Computed values

Calculations on Cr2SiO4 (Fddd) with DFT-LDA (remark: it relaxed far from the starting structure) yield a volume of 10.2 Å³/atom. Experiment gives it a volume of 10.89 Å³/atom (diffraction). Calculations on beta-Ge3N4 (P63/m) with DFT (PBE) yield a volume of 12.7 Å³/atom. With r²SCANh, we obtain for zinc-blende CdTe (F-43m) a volume of 35.2 Å³/atom. When it is measured, the volume is 34.01 Å³/atom (diffraction). With AM05, we obtain for pyrite-type OsS2 (Pa-3) a volume of 14.6 Å³/atom. Experimentally, OsS2 (Pa-3) has a volume of 14.79 Å³/atom (diffraction). Calculations on full-Heusler Ni₂HfSn (Fm3̄m) with revPBE+D3 yield a volume of 14.9 Å³/atom. When it is measured, the volume is 15.19 Å³/atom (diffraction). Calculations on Heusler Ru₂MnGa with AM05 yield a volume of 12.9 Å³/atom. Calculations on B20 PtAl with PBE+D3 yield a volume of 14.4 Å³/atom. Calculations on CrB-type niobium monoboride (Cmcm) with rVV10 yield a volume of 11.6 Å³/atom. In the lab, it shows a volume of 11.39 Å³/atom (diffraction). Calculations on CuSO4 (Pnma) with HSE06+D3 yield a volume of 11.2 Å³/atom. Experiment gives it a volume of 11.30 Å³/atom (diffraction). With HSE06 hybrid DFT, we obtain for BaLa₂In₂Se₇ (Pbam) a volume of 27.8 Å³/atom. Calculations on orthorhombic copper zinc silicon sulfide with revPBE+D3 yield a volume of 17.4 Å³/atom. Measurements on it find a volume of 18.26 Å³/atom (296 K, diffraction). Calculations on K₂ZnSn₂Se₆ (P4/ncc) with DFT (PBE) yield a volume of 32.3 Å³/atom. In experiments on it, the volume is 29.55 Å³/atom (293 K, diffraction). Calculations on calcium metavanadate (CaV₂O₆) (C2/m) with r²SCAN0 yield a volume of 14.0 Å³/atom. With r²SCAN+D4, we obtain for hexagonal cerium(III) oxide a volume of 15.6 Å³/atom. In experiments on Ce2O3 (P321), the volume is 15.80 Å³/atom (diffraction). Calculations on calcium gallate (CaGa₂O₄) (Pna2₁) with HSE06+D3 yield a volume of 12.7 Å³/atom. In the lab, it shows a volume of 12.69 Å³/atom (diffraction). Calculations on Bi₃(TeO₆)(BO₃) (P6₃) with r2SCAN meta-GGA yield a volume of 14.0 Å³/atom. In experiments on it, the volume is 13.97 Å³/atom (293 K, diffraction). With PBE+D3, we obtain for Ba4Ag3Ge20 (Pm-3n) a volume of 23.7 Å³/atom. Experimentally, it has a volume of 23.59 Å³/atom (diffraction). With rVV10, we obtain for LiIn (Fd3̄m) a volume of 20.9 Å³/atom. As measured, it has a volume of 19.53 Å³/atom (diffraction). Calculations on perovskite holmium cobaltite with r²SCAN+D4 yield a volume of 10.0 Å³/atom. In experiments on it, the volume is 10.27 Å³/atom (diffraction). Calculations on Heusler Co₂TiGa with vdW-DF2 yield a volume of 13.2 Å³/atom. In the lab, it shows a volume of 12.47 Å³/atom (diffraction). Calculations on ErPt2 (Fd-3m) with HSE06 hybrid DFT yield a volume of 18.2 Å³/atom. Measurements on it find a volume of 18.11 Å³/atom (diffraction). Calculations on Ba₄Ru₃O₁₀ (Cmce) with rev-vdW-DF2 yield a volume of 14.7 Å³/atom. Calculations on cubic calcium titanate with vdW-DF2 yield a volume of 12.1 Å³/atom. When CaTiO3 (Pnma) is measured, the volume is 11.18 Å³/atom (diffraction). With B3LYP, we obtain for inverse spinel iron orthotitanate (Imma) a volume of 11.3 Å³/atom. In the lab, Fe2TiO4 (Fd-3m) shows a volume of 11.14 Å³/atom (diffraction).